Calculated properties

Crystal, Space group, System, Functional, Remark, Result, measured
cubic diamond (C), -, "(1 1 0)-oriented surface, H-terminated 5.0 Å slab", r²SCAN, -, electron affinity 0.78 eV, -
In₄NP₂As, R3m, "neutral point defect P_N, 32-atom supercell, elemental reference states", PBE, doubtful, defect formation energy -1.73 eV, -
TiTa₃C₄, Pmmm, "point defect Nb_Ta (site 2 of 2), 1 of 12 replaced", PBE, -, substitution energy 0.10 eV, -
ilmenite ZnSnO₃, -, -, PBEsol+D3(BJ), -, calculated smallest direct gap 1.319 eV, "band gap 3.7 eV (powder, optical absorption)"